Computed values

tetragonal NiCs3O2 in P4_2/mnm | LDA+SOC | density of states within about 0.4 eV of the Fermi energy 0.483 states/eV per atom | largest local spin magnetic moment μ_spin 0.736 μ_B | maximum absolute m_orb over all atomic sites 0.088 μ_B
orthorhombic AuCu5Co4Hf6 in Amm2, -2.4% uniaxial strain along [001] | MS0 | density of states within about 0.4 eV of the Fermi energy 0.729 states/eV per atom
orthorhombic WSiO4 in Pmm2, Pmm2 order with 40% unlike pairs | r²SCAN | density of states within about 0.4 eV of the Fermi energy 0.221 states/eV per atom
Ti2CuAl3 in P63/mmc, +2.4% shear strain between [11-20] and [0001] | r²SCAN | density of states within about 0.4 eV of the Fermi energy 0.532 states/eV per atom | spin polarisation of the electronic states near the Fermi level -32.02 % | largest local spin magnetic moment μ_spin 0.729 μ_B
tetragonal Al2Ni9Si in P4/mmm, at 6 GPa | TM | density of states within about 0.4 eV of the Fermi energy 0.886 states/eV per atom
tetragonal MoHfCa3O7 in I4mm | WC | density of states within about 0.4 eV of the Fermi energy 0.248 states/eV per atom
Cu2ZnGeS4 in Ama2 | OFR2 | density of states within about 0.4 eV of the Fermi energy 0.319 states/eV per atom
rhombohedral Sn3Ag4Se8 in R-3m, -0.8% biaxial strain in the (11-20) plane | r²SCAN | density of states within about 0.4 eV of the Fermi energy 0.251 states/eV per atom | strain energy per atom 0.931 meV per atom | direction-averaged in-plane stress σ_ip (positive for tension) -0.727 GPa
ZrSc5Ru8In2 in P2/m | optB86b-vdW | density of states within about 0.4 eV of the Fermi energy 0.830 states/eV per atom
orthorhombic Cu2La2O5 in Pbam | GGA-PBEsol | density of states within about 0.4 eV of the Fermi energy 0.248 states/eV per atom
tetragonal Ni4Pt in I4/mmm, no spin | LDA (VWN) | density of states within about 0.4 eV of the Fermi energy 2.135 states/eV per atom
MnNbRh2 in P4/mmm, on the lattice of MnVRh2 | GGA-PBEsol | density of states within about 0.4 eV of the Fermi energy 1.035 states/eV per atom | spin polarisation of the electronic states near the Fermi level 11.06 % | largest local spin magnetic moment μ_spin 2.752 μ_B
tetragonal Sn4Pd8CaSr in I422 | HSE | density of states within about 0.4 eV of the Fermi energy 0.314 states/eV per atom
monoclinic Ga8Si3GeO4 in C2, +1.5% biaxial strain in the (100) plane | r²SCAN | density of states within about 0.4 eV of the Fermi energy 0.086 states/eV per atom | strain energy per atom 4.137 meV per atom | direction-averaged in-plane stress σ_ip (positive for tension) 2.687 GPa
monoclinic Al5NbTi6 in P2/m, at 16 GPa | EV93 | density of states within about 0.4 eV of the Fermi energy 0.735 states/eV per atom
wolframite-type ferrous tungstate, +2.25% biaxial strain in the (001) plane, other dimensions held | MVS | density of states within about 0.4 eV of the Fermi energy 0.456 states/eV per atom | spin polarisation of the electronic states near the Fermi level -99.42 % | largest local spin magnetic moment μ_spin 3.764 μ_B; vs lab value: FeWO4 (P2/c): ordered moment = 4.75 μB (for Fe, at 30 K, by neutron diffraction, on a powder)